Computed values

## tetragonal ZrS in P4/nmm, No. 129, (110) biaxial strain, ε = +1.5%
DFT (r2SCAN) results
lattice constant a: 3.617 Å
lattice constant c: 5.644 Å
density: 5.546 g/cm³
mean distance to the nearest neighbour: 2.613 Å
shortest distance from S to its first shell of neighbours: 2.613 Å
longest distance from S to its first shell of neighbours: 2.942 Å
lab value: unstrained ZrS (P4/nmm): a = 3.55, c = 6.31 Å (diffraction)

## hexagonal Pd2S in P63/mmc, No. 194
DFT (r2SCAN) results
energy of formation: -0.20 eV/atom

## tetragonal Co2PtNi2Al5 in P4mm, No. 99
SevenNet-l3i5 (machine-learned potential) results
lowest optical phonon at the zone centre (negative if imaginary): 46.96 cm⁻¹

## hexagonal LaNiSb in P63/mmc, No. 194
hybrid DFT (HSE06) results
volume: 23.6 Å³/atom

## orthorhombic MgHgZnTe3 in Imm2, No. 44
MS-B86bl results
hole mass (harmonic mean over directions): 0.208 m_e

## Ru2Ag2Co in R3m, spins up-up-down
BEEF-vdW results
density of states within about 0.4 eV of the Fermi level: 1.010 states/eV per atom
spin polarisation near the Fermi level: -7.17 %
largest spin moment on one atom: 1.693 μB
energy relative to the parallel start: -0.770 meV per Co atom

## BaYMn4P4 in P4/mmm, at 4.5 GPa
DFT-PBEsol results
lattice constant a: 3.746 Å
lattice constant c: 10.91 Å
density: 6.180 g/cm³
mean distance to the nearest neighbour: 2.392 Å
shortest distance from Ba to its first shell of neighbours: 3.219 Å
longest distance from Ba to its first shell of neighbours: 3.746 Å

## cubic KBaTa2O6 in Fm-3m, No. 225
MS2 results
density of states within about 0.2 eV of the Fermi level: 0.164 states/eV per atom